Simulation summary

Experimentally, unstrained InN (zincblende, F-43m) has a band gap of 0.61 eV (direct). With DFT-HSE06, we obtain for cubic InN (uniaxial [110] strain of -1%) a theoretical E<sub>g</sub>^dir of 0.461 eV.

Calculations on the zirconium tungsten tin selenide ZrWSn<sub>2</sub>Se<sub>8</sub> (C2/m, monoclinic) with r2SCAN+D3(BJ)-ATM yield a volume per atom of 26.0 Å3/atom.

Calculations on Mn2CuGe (P4/mmm) with DFT-PBEsol yield a longitudinal sound velocity v<sub>l</sub> (polycrystalline) of 5.812 km/s, a transverse elastic wave velocity in the polycrystal of 3.171 km/s and a Θ<sub>D</sub> (elastic) of 458.1 K.

Calculations on V3B4 (Immm) (+2% uniaxial strain along [100], other dimensions held) with AM05 yield a theoretical bandgap energy of 0.00 eV.

Calculations on Ag2Hf2NbPO10 (C2) with optB88-vdW (remark: doubtful: it includes the strain energy of another functional's geometry) yield a heat of formation of -2.63 eV/atom.

Calculations on CGeSi<sub>6</sub> (P3m1, trigonal) with r2SCAN+SOC yield a volume per atom of 18.0 Å3/atom.

With DFT-r2SCAN, we obtain for LaIrGe3 (I4mm) a DOS within ~0.2 eV of E<sub>F</sub> of 0.275 states/eV per atom.

Calculations on CuLiMgS<sub>4</sub>Sn (I-4, tetragonal) ((001)-plane biaxial strain: +3%, cell clamped out of plane) with DFT-HSE06 yield an average nearest-neighbour interatomic distance of 2.420 angstrom, a shortest Cu–neighbor distance in the first coordination shell of 2.385 angstrom and a largest Cu–ligand distance in the first coordination shell of 2.385 angstrom.

Calculations on the Pt-Cu-Ga compound PtCuGa<sub>4</sub> (P4/mmm, tetragonal) with SOGGA yield a heat of formation of -0.34 eV/atom.

Calculations on sinoite (N<sub>2</sub>OSi<sub>2</sub>) (+1.12% [001]/[100] shear strain) with MS-PBEl yield an E<sub>strain</sub> of 0.323 meV/atom and a σ<sub>shear</sub> of 0.692 GPa.

With DFT-r2SCAN, we obtain for CN<sub>2</sub>Nb<sub>3</sub> (Amm2, orthorhombic) an e-ph coupling constant of 0.339 and a 300 K electron mean free path of 8.348 nm.

With DFT (LDA), we obtain for SbSc<sub>4</sub>Te<sub>4</sub> (C2/m, monoclinic) (uniaxial [001] strain of -2%) a DOS within ~0.2 eV of E<sub>F</sub> of 0.314 states/eV per atom, an E<sub>strain</sub> of 2.230 meV/atom and a σ (uniaxial, tension positive) of -1.407 GPa.

Calculations on the Ba-In-Sn compound Ba<sub>2</sub>In<sub>3</sub>Sn (Cm, monoclinic) (at the lattice parameters of Sr<sub>2</sub>In<sub>3</sub>Sn) with DFT-PBEsol yield an e-ph coupling constant of 0.533 and a 300 K electron mean free path of 4.329 nm.

With PET-OMat-S+D3(BJ) (machine-learned potential), we obtain for NbAs2 (C2/m) (+1.5% biaxial strain in the (001) plane) a lowest optical-branch frequency at the BZ center (negative for an imaginary mode) of 122.4 1/cm.

With DFT-r2SCAN, we obtain for the scandium copper silicide ScCuSi (P6<sub>3</sub>/mmc, hexagonal) (ε<sub>biax</sub> = +0.8% in the (0001) plane) a lowest optical-branch frequency at the BZ center (negative for an imaginary mode) of -158.1 1/cm.

With DFT-HSE06, we obtain for the copper zinc tin sulfide Cu<sub>2</sub>ZnSnS<sub>4</sub> (I-42m, tetragonal) a theoretical bandgap energy of 1.26 eV.

Calculations on the yttrium iron zinc carbide Y<sub>2</sub>FeZnC (P4/mmm, tetragonal) with DFT-r2SCAN yield a DOS within ~0.2 eV of E<sub>F</sub> of 0.395 states/eV per atom.

With evGW0@r2SCAN, we obtain for RbKCaH4 (I4mm) a theoretical bandgap energy of 6.71 eV.

Experiment gives O4PSc (I41/amd) a volume of 10.50 Å³/atom (diffraction). Calculations on O<sub>4</sub>PSc (P2/c, monoclinic) with SevenNet-l3i5+D3(BJ) (machine-learned potential) yield a volume per atom of 9.4 Å3/atom.

Calculations on Sr2GeSe4 (Ama2) with DFT-r2SCAN yield a static dielectric constant of 11.3.

Calculations on GeZr2S3Se3 (P3m1) with r2SCAN+rVV10 yield a theoretical E<sub>g</sub>^dir of 1.022 eV.

With DD-r2SCANH, we obtain for the potassium sodium vanadium selenide KNa<sub>2</sub>VSe<sub>4</sub> (I-42m, tetragonal) a theoretical bandgap energy of 2.49 eV.

Calculations on InAl5As3P3 (P3m1) with DFT-HSE06 yield a theoretical E<sub>g</sub>^dir of 2.010 eV.

In experiments on unstrained SZn (sphalerite, F-43m), the band gap is 3.6 eV. With DFT-HSE06, we obtain for sphalerite (SZn) (ε<sub>biax</sub> = -0.8% in the (110) plane) a theoretical E<sub>g</sub>^dir of 3.332 eV, an E<sub>strain</sub> of 1.423 meV/atom and an average in-plane normal stress (+ tensile, − compressive) of -1.168 GPa.

With DFT-PBEsol, we obtain for the barium silver antimonide Ba<sub>2</sub>AgSb (R3m, rhombohedral) a Θ<sub>D</sub> (elastic) of 128.0 K.

Calculations on B<sub>2</sub>GeMgN<sub>4</sub> (I-42m, tetragonal) (under 4 GPa pressure) with DFT-HSE06 yield a theoretical bandgap energy of 4.50 eV.

Calculations on BeHg<sub>3</sub>S<sub>3</sub>Te (R3m, rhombohedral) with GAM (remark: doubtful: this method may have relaxed the cell to another structure than the given one) yield a volume per atom of 28.1 Å3/atom.

Calculations on the Ti-Rh-Cu compound TiRhCu (I4mm, tetragonal) with DFT-HSE06 yield a theoretical bandgap energy of 0.00 eV.

Measurements on unstrained KTaO3 (Pm-3m) find a thermal conductivity of 13.4 W/(m K) (300 K, 3-omega). With PET-OMAD-S (machine-learned potential), we obtain for KTaO3 (Pm-3m) (+2.4% shear strain between [110] and [001]) an orientation-averaged phonon thermal conductivity at 300 K of 14.21 W/(m K) and a direction-averaged lattice contribution to the thermal conductivity at 300 K with every element isotopically pure of 14.29 W/(m K).

With DFT-PBEsol, we obtain for kesterite-type Cu<sub>2</sub>GeTe<sub>4</sub>Zn (ε<sub>biax</sub> = +0.5% in the (110) plane) (remark: without LO-TO splitting) a top zone-centre optical mode of 210 1/cm.

Calculations on AlCaMgSi<sub>2</sub> (I-4m2, tetragonal) (at the lattice parameters of CaMgGa<sub>2</sub>Al) with DFT-r2SCAN yield a ρλ product along [001] of 8.884 10⁻¹⁶ Ω m².

Calculations on the Cr-Ni compound CrNi<sub>4</sub> (I4/m, tetragonal) with BEEF-vdW yield an incompressibility of 208 GPa.